Relaxed structures from a DFT study of Mn on Ga's site in GaP (F-43m)

They can include metastable forms and reference structures, such as a clean host or a free molecule. Learned potentials proposed many of the starting structures, and made any amorphous part.

A periodic cell (Ga26MnP27, charge -1, net moment 5 μB), relaxed in HSE06:
54
Lattice="-8.178 0 8.178 0 8.178 8.178 -8.178 8.178 0" pbc="T T T"
P -4.089 4.098 4.089
P -6.815 6.818 4.076
P -9.543 9.545 4.082
Ga -8.178 8.181 5.442
Ga -2.722 2.731 5.454
Ga -5.457 5.466 5.455
P -6.811 4.085 6.813
P -9.542 6.816 6.814
P -4.078 6.816 6.815
P -12.273 9.546 6.812
P -6.814 9.544 6.814
P -9.541 12.281 6.815
Ga -8.178 5.447 8.178
Ga -10.913 8.181 8.178
Ga -5.443 8.181 8.178
Ga -13.639 10.9 8.2
Ga -8.178 10.916 8.178
Ga -10.904 13.634 8.203
Mn -8.172 16.32 8.184
P -9.543 4.085 9.545
P -12.279 6.817 9.541
P -6.813 6.815 9.543
P -9.541 9.544 9.543
P -4.083 9.545 9.545
P -12.271 12.261 9.536
P -6.815 12.282 9.541
P -14.978 9.565 9.555
P -9.576 14.965 9.575
Ga -10.9 5.466 10.899
Ga -13.638 8.214 10.895
Ga -8.178 8.18 10.913
Ga -16.333 10.9 10.894
Ga -10.911 10.909 10.913
Ga -5.457 10.91 10.9
Ga -13.627 13.624 10.907
Ga -8.206 13.634 10.905
Ga -10.904 16.339 10.903
P -9.541 6.817 12.28
P -12.264 9.534 12.27
P -6.811 9.545 12.274
P -14.997 12.261 12.263
P -9.534 12.258 12.275
P -12.266 14.995 12.268
Ga -10.892 8.212 13.643
Ga -13.621 10.909 13.623
Ga -8.2 10.896 13.643
Ga -16.33 13.634 13.63
Ga -10.907 13.622 13.626
Ga -13.631 16.339 13.63
P -9.549 9.559 14.985
P -12.258 12.259 15
P -14.958 14.964 14.958
Ga -10.892 10.896 16.335
Ga -13.628 13.633 16.328

A periodic cell (Ga26MnP27, charge -2, net moment 4 μB), relaxed in HSE06 with forces of up to 0.14 eV/Å left:
54
Lattice="-8.178 0 8.178 0 8.178 8.178 -8.178 8.178 0" pbc="T T T"
P -4.09 4.093 4.088
P -6.821 6.813 4.072
P -9.546 9.54 4.072
Ga -8.18 8.181 5.437
Ga -10.909 10.887 5.448
Ga -5.454 5.47 5.454
Ga -8.15 13.629 5.481
P -6.809 4.089 6.81
P -9.544 6.815 6.811
P -4.072 6.813 6.823
P -12.285 9.541 6.81
P -6.809 9.541 6.811
P -9.546 12.259 6.811
Mn -8.173 0.029 8.181
Ga -8.179 5.445 8.177
Ga -10.919 8.181 8.174
Ga -5.437 8.181 8.183
Ga -13.63 10.905 8.202
Ga -8.177 10.908 8.179
Ga -10.875 13.629 8.21
P -9.546 4.089 9.547
P -12.284 6.814 9.533
P -6.811 6.814 9.545
P -9.546 9.541 9.547
P -4.069 9.54 9.548
P -12.267 12.277 9.542
P -6.808 12.26 9.546
P -9.512 14.981 9.511
P -14.976 9.586 9.561
Ga -10.904 5.47 10.901
Ga -13.645 8.212 10.889
Ga -8.175 8.181 10.919
Ga -16.334 10.905 10.905
Ga -10.912 10.915 10.917
Ga -5.449 10.886 10.906
Ga -13.62 13.625 10.916
Ga -8.209 13.629 10.874
Ga -10.877 16.292 10.878
P -9.534 6.813 12.284
P -12.265 9.531 12.269
P -6.808 9.539 12.286
P -14.993 12.277 12.268
P -9.536 12.278 12.269
P -12.266 15.009 12.268
Ga -10.887 8.21 13.648
Ga -13.618 10.915 13.621
Ga -8.201 10.902 13.631
Ga -10.913 13.623 13.619
Ga -13.655 16.292 13.657
P -9.554 9.58 14.977
P -12.263 12.276 14.996
P -15.022 14.98 15.02
Ga -10.901 10.901 16.332
Ga -13.658 13.628 16.321

A periodic cell (Ga26MnP27, charge -4, net moment 2 μB), relaxed in HSE06 with forces of up to 0.14 eV/Å left:
54
Lattice="-8.178 0 8.178 0 8.178 8.178 -8.178 8.178 0" pbc="T T T"
P -4.089 4.093 4.093
P -6.817 6.813 4.078
P -9.544 9.548 4.085
Ga -8.171 8.176 5.443
Ga -5.456 5.459 5.464
Ga -10.9 10.905 5.465
P -6.814 4.077 6.811
P -9.543 6.808 6.813
P -4.071 6.81 6.824
P -12.274 9.543 6.818
P -6.804 9.546 6.809
P -9.537 12.282 6.821
Mn -8.203 0.064 8.141
Ga -8.174 5.439 8.184
Ga -10.914 8.168 8.183
Ga -5.437 8.175 8.18
Ga -13.642 10.888 8.22
Ga -8.175 10.906 8.181
Ga -10.874 13.634 8.224
P -9.537 4.076 9.548
P -12.276 6.809 9.537
P -6.809 6.817 9.545
P -14.983 9.53 9.548
P -9.546 9.545 9.547
P -4.074 9.547 9.546
P -12.272 12.265 9.543
P -6.822 12.284 9.542
P -9.529 15.01 9.528
Ga -10.892 5.454 10.901
Ga -13.646 8.193 10.888
Ga -8.182 8.173 10.918
Ga -16.305 10.882 10.899
Ga -10.914 10.901 10.922
Ga -5.455 10.903 10.899
Ga -13.623 13.615 10.914
Ga -8.214 13.654 10.878
Ga -10.885 16.319 10.896
P -9.534 6.806 12.279
P -12.268 9.523 12.262
P -6.812 9.546 12.276
P -14.992 12.272 12.265
P -9.535 12.276 12.257
P -12.27 15.008 12.269
Ga -10.886 8.182 13.637
Ga -13.613 10.901 13.613
Ga -8.214 10.901 13.63
Ga -10.91 13.615 13.62
Ga -16.307 13.647 13.664
Ga -13.647 16.317 13.655
P -9.589 9.579 14.943
P -12.268 12.272 14.99
P -15.008 15.015 15.023
Ga -10.897 10.906 16.325
Ga -13.65 13.642 16.316

A periodic cell (Ga26MnP27, charge -3, net moment 5 μB), relaxed in HSE06:
54
Lattice="-8.178 0 8.178 0 8.178 8.178 -8.178 8.178 0" pbc="T T T"
P -4.089 4.096 4.091
P -6.819 6.819 4.082
P -9.538 9.538 4.081
Ga -5.459 5.464 5.462
Ga -8.17 8.18 5.451
Ga -10.906 10.887 5.453
Ga -8.161 13.631 5.469
P -6.811 4.083 6.812
P -9.549 6.817 6.817
P -4.072 6.808 6.823
P -12.281 9.547 6.815
P -6.8 9.548 6.811
P -9.542 12.27 6.815
Mn -8.174 0.032 8.168
Ga -8.175 5.443 8.182
Ga -10.92 8.178 8.182
Ga -5.438 8.177 8.177
Ga -13.639 10.9 8.216
Ga -8.174 10.901 8.182
Ga -10.869 13.639 8.213
P -9.547 4.081 9.546
P -12.283 6.813 9.531
P -6.805 6.822 9.542
P -9.553 9.547 9.548
P -4.072 9.544 9.543
P -12.265 12.272 9.535
P -6.812 12.276 9.545
P -9.522 14.992 9.536
P -14.979 9.569 9.57
Ga -10.905 5.462 10.895
Ga -13.653 8.197 10.892
Ga -8.181 8.179 10.911
Ga -16.329 10.898 10.903
Ga -10.916 10.91 10.921
Ga -5.45 10.889 10.904
Ga -13.622 13.613 10.91
Ga -8.2 13.644 10.886
Ga -10.885 16.315 10.892
P -9.541 6.812 12.276
P -12.262 9.526 12.269
P -6.813 9.54 12.277
P -14.998 12.274 12.263
P -9.533 12.275 12.262
P -12.266 15.009 12.267
Ga -10.88 8.19 13.649
Ga -13.619 10.91 13.615
Ga -8.205 10.902 13.631
Ga -10.912 13.612 13.624
Ga -13.64 16.316 13.646
P -9.561 9.579 14.962
P -12.268 12.274 14.997
P -15.007 14.977 14.981
Ga -10.899 10.9 16.324
Ga -13.66 13.641 16.324

A periodic cell (Ga26MnP27, charge +2, net moment 4 μB), relaxed in HSE06:
54
Lattice="-8.178 0 8.178 0 8.178 8.178 -8.178 8.178 0" pbc="T T T"
Mn -8.175 8.17 0.004
Ga -2.747 0.053 2.745
Ga -0.009 2.719 2.727
Ga -5.46 2.751 2.719
Ga -8.167 5.465 2.749
P -4.087 4.081 4.09
P -6.805 6.807 4.101
P -9.538 9.539 4.106
Ga -5.434 0.054 5.431
Ga -2.717 2.75 5.46
Ga -5.458 5.445 5.46
Ga -10.898 5.463 5.458
Ga -8.174 8.184 5.46
Ga -5.458 10.915 5.458
P -6.824 4.059 6.817
P -9.535 6.803 6.821
P -4.101 6.812 6.805
P -12.25 9.539 6.817
P -6.821 9.54 6.821
P -9.535 12.283 6.819
Ga -5.453 2.718 8.165
Ga -8.178 5.447 8.178
Ga -13.609 5.467 8.192
Ga -2.74 5.473 8.156
Ga -10.896 8.184 8.182
Ga -5.459 8.188 8.177
Ga -8.175 10.931 8.181
P -9.538 4.059 9.534
P -6.82 6.804 9.534
P -9.535 9.54 9.535
P -4.101 9.543 9.537
P -12.27 12.257 9.542
P -6.817 12.285 9.54
P -12.254 6.806 9.552
P -14.952 9.498 9.584
P -9.574 14.977 9.589
Ga -10.894 5.446 10.898
Ga -5.46 5.462 10.896
Ga -13.598 8.181 10.936
Ga -8.179 8.187 10.896
Ga -10.898 10.915 10.898
P -9.55 6.813 12.256
P -6.819 9.543 12.255
P -12.265 9.55 12.268
P -14.992 12.258 12.265
P -9.545 12.257 12.27
P -12.268 14.983 12.266
Ga -8.196 5.473 13.613
Ga -10.924 8.194 13.609
Ga -8.19 10.897 13.63
P -9.57 9.503 14.961
P -12.263 12.257 14.99
P -14.946 14.978 14.959
Ga -10.902 10.896 16.347

A periodic cell (Ga26MnP27, charge +2, net moment 2 μB), relaxed in DD-RSH-CAM:
54
Lattice="-8.178 0 8.178 0 8.178 8.178 -8.178 8.178 0" pbc="T T T"
Ga -5.425 5.434 0.033
Ga -2.746 0.051 2.746
Ga -5.445 2.745 2.723
Ga -0.025 2.735 2.728
Ga -8.144 5.431 2.77
P -4.087 4.092 4.089
P -6.812 6.818 4.106
P -9.539 9.544 4.106
Ga -5.437 0.053 5.428
Ga -0.043 5.441 5.416
Ga -8.175 2.73 5.452
Ga -2.73 2.742 5.452
Ga -10.9 5.451 5.46
Ga -5.449 5.465 5.457
Ga -8.186 8.189 5.466
Ga -5.461 10.915 5.458
P -6.816 4.087 6.815
P -9.548 6.801 6.82
P -4.091 6.822 6.809
P -12.256 9.545 6.817
P -6.819 9.534 6.819
P -9.539 12.263 6.816
Ga -2.749 5.443 8.139
Ga -5.455 2.73 8.161
Ga -8.176 5.466 8.176
Ga -10.902 8.192 8.176
Ga -5.452 8.197 8.18
Ga -8.178 10.914 8.179
Mn -8.175 16.316 8.189
P -9.545 4.087 9.532
P -12.266 6.816 9.545
P -6.81 6.805 9.536
P -9.541 9.535 9.538
P -4.096 9.548 9.536
P -12.268 12.26 9.547
P -6.818 12.261 9.543
P -14.951 9.56 9.593
P -9.604 14.91 9.627
Ga -10.902 5.465 10.895
Ga -5.459 5.454 10.894
Ga -13.61 8.194 10.931
Ga -8.168 8.195 10.888
Ga -10.895 10.913 10.901
P -9.546 6.824 12.251
P -6.818 9.549 12.252
P -12.266 9.557 12.271
P -14.989 12.262 12.26
P -9.545 12.257 12.276
P -12.268 14.976 12.268
Ga -10.907 8.211 13.617
P -14.917 14.911 14.92
P -9.555 9.547 14.965
P -12.266 12.257 14.99
Ga -10.896 10.904 16.346

A periodic cell (Ga26MnP27, charge +1, net moment 3 μB), relaxed in DD-RSH-CAM:
54
Lattice="-8.178 0 8.178 0 8.178 8.178 -8.178 8.178 0" pbc="T T T"
Ga -2.748 0.05 2.741
Ga -5.458 2.742 2.722
Ga -0.016 2.725 2.725
Ga -2.723 5.446 2.727
Ga -8.162 5.451 2.752
Ga -5.424 8.173 2.753
P -4.087 4.084 4.091
P -6.812 6.82 4.103
P -9.534 9.54 4.104
Ga -5.437 0.051 5.432
Ga -2.718 2.741 5.456
Ga -5.454 5.446 5.451
Ga -10.9 5.456 5.458
Ga -8.175 8.179 5.467
Ga -5.453 10.909 5.456
P -6.82 4.081 6.812
P -9.538 6.808 6.819
P -4.104 6.82 6.808
P -12.249 9.543 6.819
P -6.814 9.552 6.818
P -9.536 12.281 6.82
Ga -5.455 2.722 8.156
Ga -8.178 5.444 8.178
Ga -13.605 5.455 8.197
Ga -2.745 5.465 8.153
Ga -10.89 8.179 8.181
Ga -5.463 8.179 8.177
Ga -8.177 10.915 8.179
Ga -2.723 10.895 8.175
Mn -8.173 16.334 8.182
P -9.543 4.08 9.537
P -12.25 6.818 9.546
P -6.819 6.81 9.535
P -4.105 9.547 9.534
P -9.539 9.551 9.541
P -12.275 12.26 9.541
P -6.817 12.28 9.537
P -14.936 9.545 9.602
P -9.6 14.942 9.617
Ga -5.46 5.46 10.895
Ga -8.179 8.179 10.892
Ga -10.9 10.91 10.902
P -9.547 6.823 12.255
P -6.824 9.546 12.253
P -12.264 9.551 12.269
P -14.99 12.261 12.26
P -9.542 12.261 12.275
P -12.268 14.99 12.267
Ga -8.2 5.462 13.609
Ga -10.918 8.187 13.618
Ga -8.185 10.896 13.633
P -14.919 14.941 14.931
P -9.578 9.539 14.953
P -12.259 12.259 14.993

A periodic cell (Ga26MnP27, net moment 4 μB), relaxed in DD-RSH-CAM:
54
Lattice="-8.178 0 8.178 0 8.178 8.178 -8.178 8.178 0" pbc="T T T"
Ga -5.434 5.437 0.008
Ga -2.72 0.033 2.721
Ga -5.449 2.723 2.728
Ga -8.171 5.437 2.747
P -4.09 4.09 4.088
P -6.805 6.82 4.082
P -9.528 9.549 4.086
Ga -2.731 2.724 5.447
Ga -0.01 5.438 5.432
Ga -8.173 8.176 5.447
Ga -5.459 0.033 5.456
Ga -8.199 2.739 5.461
Ga -10.901 5.459 5.455
Ga -5.452 5.463 5.452
P -6.812 4.091 6.812
P -9.538 6.82 6.818
P -4.082 6.821 6.805
P -12.272 9.548 6.828
P -6.81 9.54 6.81
P -9.544 12.253 6.811
Ga -10.894 2.739 8.158
Ga -5.458 2.745 8.197
Ga -2.743 5.439 8.166
Ga -8.178 5.451 8.178
Ga -10.91 8.176 8.184
Ga -5.447 8.177 8.173
Ga -8.178 10.898 8.178
Mn -8.169 16.319 8.185
P -9.544 4.09 9.544
P -6.817 6.82 9.539
P -9.546 9.54 9.546
P -4.084 9.548 9.528
P -12.267 12.269 9.548
P -6.812 12.255 9.545
P -12.276 6.821 9.551
P -14.969 9.572 9.567
P -9.586 14.909 9.586
Ga -8.158 2.745 10.899
Ga -10.905 5.463 10.902
Ga -5.454 5.461 10.901
Ga -13.631 8.215 10.904
Ga -8.184 8.177 10.908
Ga -10.909 10.906 10.911
P -9.551 6.82 12.273
P -12.263 9.54 12.27
P -6.828 9.549 12.27
P -14.984 12.268 12.266
P -9.546 12.266 12.272
P -12.265 14.996 12.268
Ga -10.898 8.214 13.634
Ga -13.622 10.906 13.625
P -14.949 14.908 14.946
P -9.557 9.563 14.975
P -12.262 12.266 14.988

A periodic cell (Ga26MnP27, charge -1, net moment 5 μB), relaxed in DD-RSH-CAM:
54
Lattice="-8.178 0 8.178 0 8.178 8.178 -8.178 8.178 0" pbc="T T T"
P -4.089 4.098 4.089
P -6.815 6.818 4.076
P -9.544 9.547 4.082
Ga -8.178 8.181 5.442
Ga -2.723 2.732 5.454
Ga -5.457 5.466 5.454
P -6.81 4.087 6.812
P -9.542 6.816 6.814
P -4.079 6.816 6.814
P -12.272 9.547 6.811
P -6.814 9.544 6.815
P -9.541 12.281 6.814
Ga -8.178 5.446 8.178
Ga -10.913 8.181 8.178
Ga -5.443 8.181 8.178
Ga -13.635 10.904 8.198
Ga -8.178 10.917 8.178
Ga -10.91 13.629 8.202
Mn -8.171 16.32 8.184
P -9.544 4.087 9.545
P -12.278 6.817 9.541
P -6.814 6.816 9.542
P -9.541 9.544 9.542
P -4.084 9.547 9.546
P -12.271 12.261 9.539
P -6.815 12.282 9.541
P -14.963 9.581 9.57
P -9.593 14.949 9.592
Ga -10.901 5.466 10.9
Ga -13.634 8.212 10.899
Ga -8.178 8.18 10.913
Ga -16.335 10.904 10.899
Ga -10.909 10.908 10.912
Ga -5.457 10.911 10.9
Ga -13.627 13.624 10.906
Ga -8.205 13.629 10.91
Ga -10.909 16.34 10.908
P -9.541 6.817 12.279
P -12.264 9.536 12.27
P -6.81 9.546 12.272
P -14.995 12.261 12.263
P -9.536 12.258 12.276
P -12.266 14.992 12.268
Ga -10.896 8.21 13.639
Ga -13.622 10.908 13.624
Ga -8.198 10.9 13.638
Ga -16.331 13.629 13.625
Ga -10.906 13.623 13.627
Ga -13.626 16.34 13.625
P -14.941 14.948 14.941
P -9.564 9.574 14.971
P -12.258 12.258 14.997
Ga -10.896 10.9 16.336
Ga -13.623 13.628 16.329

A periodic cell (Ga26MnP27, charge -2, net moment 4 μB), relaxed in DD-RSH-CAM with forces of up to 0.11 eV/Å left:
54
Lattice="-8.178 0 8.178 0 8.178 8.178 -8.178 8.178 0" pbc="T T T"
P -4.089 4.092 4.089
P -6.812 6.82 4.075
P -9.544 9.544 4.082
Ga -8.174 8.173 5.442
Ga -5.454 5.46 5.452
Ga -10.898 10.9 5.457
P -6.811 4.095 6.813
P -9.542 6.824 6.814
P -4.075 6.817 6.812
P -12.274 9.544 6.812
P -6.81 9.545 6.811
P -9.537 12.279 6.819
Ga -8.177 5.449 8.179
Mn -16.351 8.183 8.182
Ga -10.915 8.173 8.182
Ga -5.441 8.172 8.174
Ga -13.633 10.903 8.197
Ga -8.178 10.898 8.178
Ga -10.902 13.624 8.2
P -9.544 4.095 9.545
P -12.28 6.819 9.544
P -6.811 6.824 9.544
P -9.544 9.545 9.546
P -4.082 9.544 9.545
P -12.271 12.27 9.536
P -6.819 12.28 9.536
P -14.955 9.594 9.58
P -9.57 14.951 9.57
Ga -10.904 5.46 10.902
Ga -13.634 8.206 10.9
Ga -8.182 8.171 10.914
Ga -16.337 10.903 10.901
Ga -10.911 10.904 10.912
Ga -5.459 10.901 10.897
Ga -13.627 13.622 10.908
Ga -8.201 13.624 10.902
Ga -10.895 16.328 10.895
P -9.544 6.818 12.281
P -12.264 9.54 12.269
P -6.811 9.544 12.274
P -14.998 12.27 12.263
P -9.534 12.268 12.275
P -12.266 15.008 12.268
Ga -10.897 8.203 13.637
Ga -13.622 10.904 13.623
Ga -8.196 10.901 13.636
Ga -16.334 13.624 13.632
Ga -10.906 13.623 13.628
Ga -13.639 16.328 13.638
P -9.574 9.589 14.959
P -12.259 12.268 14.999
P -14.964 14.951 14.963
Ga -10.898 10.9 16.337
Ga -13.631 13.624 16.332

A periodic cell (Ga26MnP27, charge -4, net moment 2 μB), relaxed in DD-RSH-CAM:
54
Lattice="-8.178 0 8.178 0 8.178 8.178 -8.178 8.178 0" pbc="T T T"
Ga -5.452 2.724 2.728
P -4.082 4.088 4.095
P -6.82 6.819 4.08
P -9.542 9.54 4.086
Ga -5.457 5.455 5.453
Ga -8.172 8.173 5.453
Ga -10.893 10.897 5.463
P -6.813 4.087 6.814
P -9.542 6.816 6.811
P -4.082 6.812 6.813
P -12.269 9.538 6.815
P -6.802 9.544 6.811
P -9.533 12.275 6.822
Ga -8.175 5.45 8.182
Ga -10.901 8.171 8.185
Ga -5.443 8.17 8.18
Ga -13.628 10.899 8.2
Ga -8.175 10.891 8.18
Ga -10.898 13.629 8.202
P -9.54 4.088 9.543
P -12.275 6.819 9.538
P -6.813 6.818 9.546
P -4.084 9.545 9.545
P -12.273 12.273 9.535
P -6.818 12.271 9.534
P -9.545 9.545 9.553
P -14.957 9.579 9.577
P -9.571 14.963 9.571
Ga -10.899 5.456 10.901
Ga -13.634 8.198 10.899
Ga -8.176 8.171 10.913
Ga -16.333 10.9 10.905
Ga -10.911 10.905 10.911
Ga -13.625 13.626 10.909
Ga -8.198 13.63 10.899
Ga -10.899 16.333 10.905
P -9.539 6.811 12.275
P -12.268 9.536 12.266
P -6.81 9.543 12.274
P -14.998 12.272 12.262
P -9.538 12.274 12.265
P -12.265 15.006 12.267
Ga -10.901 8.19 13.633
Ga -13.622 10.905 13.624
Ga -8.196 10.908 13.626
Ga -16.329 13.629 13.638
Ga -10.905 13.624 13.63
Ga -13.628 16.332 13.634
P -9.598 9.601 14.935
P -12.27 12.273 14.999
P -14.964 14.967 14.965
Mn -8.199 8.208 16.337
Ga -10.906 10.907 16.337
Ga -13.635 13.632 16.334

A periodic cell (Ga26MnP27, charge -3, net moment 3 μB), relaxed in DD-RSH-CAM with forces of up to 0.11 eV/Å left:
54
Lattice="-8.178 0 8.178 0 8.178 8.178 -8.178 8.178 0" pbc="T T T"
P -4.089 4.091 4.088
P -6.813 6.816 4.079
P -9.533 9.553 4.081
Ga -8.172 8.177 5.446
Ga -5.449 5.464 5.457
Ga -10.909 10.887 5.458
P -6.809 4.092 6.808
P -9.539 6.823 6.817
P -4.073 6.819 6.819
P -12.284 9.544 6.824
P -6.808 9.547 6.809
P -9.539 12.267 6.811
Mn -8.177 0.009 8.173
Ga -8.179 5.438 8.181
Ga -10.914 8.174 8.185
Ga -5.443 8.177 8.177
Ga -13.635 10.913 8.207
Ga -8.175 10.895 8.18
Ga -10.888 13.628 8.198
P -12.286 6.816 9.538
P -6.813 6.82 9.539
P -9.543 9.544 9.544
P -4.069 9.549 9.531
P -12.26 12.275 9.538
P -6.811 12.27 9.544
P -9.548 4.09 9.553
P -14.955 9.585 9.581
P -9.572 14.967 9.579
Ga -10.908 5.464 10.901
Ga -13.638 8.198 10.903
Ga -8.18 8.176 10.913
Ga -16.329 10.908 10.901
Ga -10.911 10.9 10.916
Ga -5.449 10.886 10.902
Ga -13.632 13.614 10.907
Ga -8.196 13.63 10.898
Ga -10.902 16.34 10.911
P -9.539 6.814 12.274
P -12.267 9.533 12.269
P -6.822 9.55 12.279
P -15.003 12.271 12.269
P -9.532 12.274 12.26
P -12.262 14.992 12.267
Ga -10.895 8.193 13.631
Ga -13.623 10.906 13.62
Ga -8.207 10.909 13.635
Ga -16.338 13.625 13.635
Ga -10.902 13.612 13.636
Ga -13.628 16.335 13.625
P -9.582 9.586 14.949
P -14.961 14.961 14.948
P -12.273 12.271 14.999
Ga -10.895 10.915 16.33
Ga -13.643 13.628 16.334

A periodic cell (Ga26MnP27, charge +2, net moment 4 μB), relaxed in DD-RSH-CAM with forces of up to 0.10 eV/Å left:
54
Lattice="-8.178 0 8.178 0 8.178 8.178 -8.178 8.178 0" pbc="T T T"
Ga -2.748 0.053 2.744
Ga -5.461 2.75 2.719
Ga -0.013 2.724 2.724
Ga -8.166 5.46 2.754
P -4.087 4.08 4.09
P -6.808 6.811 4.1
P -9.537 9.539 4.104
Ga -5.435 0.053 5.431
Ga -2.716 2.749 5.46
Ga -10.899 5.462 5.457
Ga -5.456 5.451 5.457
Ga -8.175 8.185 5.462
P -6.822 4.067 6.813
P -9.536 6.802 6.82
P -4.101 6.816 6.806
P -12.25 9.539 6.818
P -6.819 9.543 6.82
P -9.534 12.282 6.82
Ga -5.455 2.723 8.16
Ga -8.178 5.447 8.178
Ga -13.604 5.461 8.193
Ga -2.745 5.469 8.154
Ga -10.894 8.185 8.182
Ga -5.46 8.188 8.177
Ga -8.176 10.929 8.18
Mn -8.173 16.329 8.183
P -9.541 4.067 9.536
P -12.255 6.811 9.549
P -6.82 6.803 9.535
P -9.536 9.543 9.537
P -4.102 9.544 9.536
P -12.274 12.255 9.539
P -6.818 12.284 9.539
P -14.935 9.536 9.601
P -9.606 14.937 9.62
Ga -10.897 5.452 10.901
Ga -5.461 5.461 10.895
Ga -13.602 8.185 10.932
Ga -8.178 8.188 10.895
Ga -10.899 10.916 10.899
P -9.548 6.817 12.256
P -12.264 9.547 12.27
P -6.821 9.544 12.255
P -14.995 12.255 12.261
P -9.542 12.254 12.274
P -12.269 14.985 12.265
Ga -8.197 5.468 13.609
Ga -10.917 8.198 13.617
Ga -13.635 10.916 13.635
Ga -8.19 10.899 13.634
P -14.915 14.937 14.927
P -9.58 9.531 14.952
P -12.259 12.253 14.993
Ga -10.899 10.898 16.348
